compound	symmetry	functional	result	experiment
molybdenum tribromide (MoBr3)	Pmmn	revPBE+D3	lattice constant a 6.010 Å; lattice constant b 11.213 Å; lattice constant c 6.482 Å	a = 6.077, b = 11.442, c = 6.605 Å (298 K, diffraction, on the paper's own axes)
vacancy-ordered double perovskite cesium hexabromostannate	Fm-3m	BLYP	lattice constant a 11.662 Å	a = 10.77 Å (powder, diffraction)
monoclinic tungsten dioxide	-	HSE06 hybrid DFT	lattice constant a 5.541 Å; lattice constant b 4.910 Å; lattice constant c 5.664 Å; cell angle β 121.05 degrees	a = 4.86, c = 2.77 Å (distorted rutile, rutile-type tetragonal cell of distorted structure, on the paper's own axes)
europium(II,III) sulfide (Eu3S4)	I-43d	HSEsol	lattice constant a 8.460 Å	a = 8.537 Å (Th3P4 type)
spinel zinc thiochromite	Fd-3m	optB86b-vdW	lattice constant a 9.946 Å	a = 9.997 Å (spinel)
C15 CaAl2	-	DFT-LDA	lattice constant a 7.851 Å	a = 8.02 Å (C15 Laves)
Ruddlesden–Popper Sr3Ti2O7	I4/mmm	optB86b-vdW	lattice constant a 3.903 Å; lattice constant c 20.345 Å	a = 3.9, c = 20.38 Å (Sr3Ti2O7 type)
smithsonite (zinc carbonate)	R-3c	SCAN	lattice constant a 4.640 Å; lattice constant c 14.903 Å	a = 4.653, c = 15.025 Å (calcite type (smithsonite), 299 K, X-ray diffraction)